Simulation summary

cubic spinel CdCr2O4
functional: PBEsol, harmonic, on the crystal relaxed again in that
remark: without LO-TO splitting
ω_max(Γ): 667 1/cm
measured: highest zone-centre phonon = 647 cm⁻¹ (cubic spinel, single crystal, 290 K, Raman scattering)

alpha-Na2IrO3
functional: PBE
remark: without LO-TO splitting
ω_max(Γ): 535 1/cm

O3-LiCoO2
functional: PBE+U
remark: without LO-TO splitting
ω_max(Γ): 580 1/cm
measured: highest zone-centre phonon = 595 cm⁻¹ (rhombohedral layered, Raman spectroscopy)

TiS3 (space group P21/m)
functional: r²SCANh
remark: without LO-TO splitting
ω_max(Γ): 588 1/cm
measured: highest zone-centre phonon = 559 cm⁻¹ (type B, Ag diatomic stretching mode, Raman scattering)

franklinite (ZnFe2O4)
functional: PBE
remark: without LO-TO splitting
ω_max(Γ): 590 1/cm
measured: highest zone-centre phonon = 647 cm⁻¹ (spinel, 300 K, Raman spectroscopy)

alpha-GaTe
functional: r²SCAN+D4
remark: without LO-TO splitting
ω_max(Γ): 285 1/cm
measured: highest zone-centre phonon = 284 cm⁻¹ (Raman scattering)

wurtzite GaN (space group P63mc)
functional: r²SCAN0
remark: without LO-TO splitting
ω_max(Γ): 732 1/cm
measured: highest zone-centre phonon = 692 cm⁻¹ (300 K, inelastic x-ray scattering)

hcp Zn (space group P63/mmc)
functional: PET-OMAD, harmonic, on a structure that the potential relaxed and DFT didn't
remark: without LO-TO splitting
ω_max(Γ): 159 1/cm
measured: highest zone-centre phonon = 4.57 THz (hcp, 80 K, Γ3+ mode)

trippkeite CuAs2O4
functional: AM05
remark: without LO-TO splitting
ω_max(Γ): 749 1/cm
measured: highest zone-centre phonon = 810 cm⁻¹ (micro-Raman)

Ba2CuTeO6 (space group C2/m)
functional: vdW-DF2
remark: it relaxed far from the starting structure; without LO-TO splitting
ω_max(Γ): 588 1/cm

α-KLuW2O8
functional: r²SCAN+rVV10
remark: without LO-TO splitting
ω_max(Γ): 943 1/cm

CuFeS2 (space group I-42d)
functional: B3LYP
remark: without LO-TO splitting
ω_max(Γ): 339 1/cm

rock-salt SnTe (space group Fm-3m)
functional: SCAN
remark: negative for an imaginary frequency, so the structure is unstable in this method; without LO-TO splitting
ω_max(Γ): -55 1/cm
measured: zone-centre TO phonon = 3.2 meV (rock salt, 4 K)

CdSiP2 chalcopyrite
functional: PBEsol
remark: without LO-TO splitting
ω_max(Γ): 476 1/cm

HoPO4 (space group I41/amd)
functional: r²SCANh
remark: without LO-TO splitting
ω_max(Γ): 1080 1/cm
measured: highest zone-centre phonon = 1055 cm⁻¹ (295 K, micro-Raman)

monoclinic perovskite BiMnO3 (space group C2/c)
functional: r2SCAN
remark: without LO-TO splitting
ω_max(Γ): 549 1/cm
measured: highest zone-centre phonon = 628 cm⁻¹ (monoclinic distorted perovskite, single crystal, 10 K, infrared reflectivity)